Calculated properties

SevenNet-0 (machine-learned potential) predicts that Ga3AlP2Sb2 (Pmm2) (remark: without LO-TO splitting) has a top optical phonon of 365 cm-1. Experiment gives BiSbSe2Te (R3m) a highest zone-centre phonon of 186.6 cm⁻¹ (5 K, polarised Raman scattering). DFT-LDA gives BiSbSe2Te (No. 160) (remark: without LO-TO splitting) a top optical phonon of 181 cm-1. DFT-LDA gives SiTi (No. 225) ((001) biaxial strain, ε∥ = -1.5%, ε⊥ = 0) (remark: without LO-TO splitting) a top optical phonon of 447 cm-1. GGA-PBE gives Mg3ZnSe4 (No. 65) (remark: doubtful; without LO-TO splitting) a top optical phonon of 475 cm-1. PET-OMAD-S (machine-learned potential) gives HfZr (No. 187) (remark: without LO-TO splitting) a top optical phonon of 142 cm-1. PET-MAD-S 1.6+D3(BJ) (machine-learned potential) gives HfTiS4 (No. 164) (ε = +2.4% along [0001], all other strain components zero) (remark: without LO-TO splitting) a top optical phonon of 373 cm-1. GGA-PBEsol predicts that a sheet of WSe2 (remark: without LO-TO splitting) has a top optical phonon of 309 cm-1. SevenNet-l3i5 (machine-learned potential) predicts that Cu2AlGaO4 (P-3m1) (remark: without LO-TO splitting) has a top optical phonon of 760 cm-1. PET-OMat-S (machine-learned potential) predicts that Hf2WMo2C5 (No. 166) (remark: without LO-TO splitting) has a top optical phonon of 669 cm-1. SevenNet-0 (machine-learned potential) predicts that PdNi3Si2 (No. 164) (remark: without LO-TO splitting) has a top optical phonon of 372 cm-1. GGA-PBEsol gives Mg2CdZnSe4 (P3m1) (remark: without LO-TO splitting) a top optical phonon of 308 cm-1. GGA-PBEsol predicts that a free-standing 2D crystal of In2SeS (remark: without LO-TO splitting) has a top optical phonon of 276 cm-1. GGA-PBE predicts that Cu3TaTe4 (P-43m) (remark: without LO-TO splitting) has a top optical phonon of 217 cm-1. GGA-PBEsol predicts that MgZnO2 (R-3m) (-2.4% biaxial strain in the (0001) plane) (remark: without LO-TO splitting) has a top optical phonon of 558 cm-1. MACE-MPA-0 (machine-learned potential) predicts that NbMoN2 (No. 187) (at a pressure of 2.5 GPa) (remark: without LO-TO splitting) has a top optical phonon of 558 cm-1. When unstrained MoS2 (P63/mmc) is measured, the highest zone-centre phonon is 470 cm⁻¹ (300 K, infrared reflectivity). GFN1-xTB (tight binding) predicts that 3R-molybdenum disulfide (No. 160) (-1.5% biaxial strain parallel to (0001)) (remark: doubtful: it relaxed to a cell whose proportions differ from the given one's by over 8%; without LO-TO splitting) has a top optical phonon of 412 cm-1. PET-MAD-S 1.6+D3(BJ) (machine-learned potential) gives Sc3GaN4 (No. 65) (remark: without LO-TO splitting) a top optical phonon of 686 cm-1. Measurements on LuH2 (Fm-3m) find a highest zone-centre phonon of 1200 cm⁻¹ (powder, Raman spectroscopy). GGA-PBEsol gives fluorite-type lutetium dihydride (No. 225) (remark: without LO-TO splitting) a top optical phonon of 1210 cm-1. In the lab, GaSb (zinc blende, F-43m) shows a highest zone-centre phonon of 225.6 cm⁻¹ (Raman scattering). DFT-LDA predicts that 2H-gallium antimonide (remark: without LO-TO splitting) has a top optical phonon of 229 cm-1. Measurements on unstrained LiC (Immm) find a highest zone-centre phonon of 1872 cm⁻¹ (powder, Raman at room temperature). PBE+D3(BJ) predicts that LiC (No. 71) (+3% biaxial strain parallel to (001)) (remark: without LO-TO splitting) has a top optical phonon of 1848 cm-1. As measured, unstrained InP (zinc blende (B3), F-43m) has a highest zone-centre phonon of 306.9 cm⁻¹ (confocal micro-Raman). Vashishta (force field) predicts that zincblende indium phosphide (No. 216) ([110] axis strained uniaxially by -1.5%) (remark: without LO-TO splitting) has a top optical phonon of 326 cm-1. PET-OMat-S (machine-learned potential) gives Ta2NbAl9 (Fmmm) (remark: without LO-TO splitting) a top optical phonon of 378 cm-1. In the lab, unstrained Cs2SiF6 (Fm-3m) shows a highest zone-centre phonon of 723 cm⁻¹ (powder, infrared absorption in Nujol mull). GGA-PBE gives cesium hexafluorosilicate (No. 225) (using the Rb2SiF6 cell parameters) (remark: without LO-TO splitting) a top optical phonon of 691 cm-1. r²SCAN predicts that GaAlSb2 (No. 115) (remark: without LO-TO splitting) has a top optical phonon of 329 cm-1.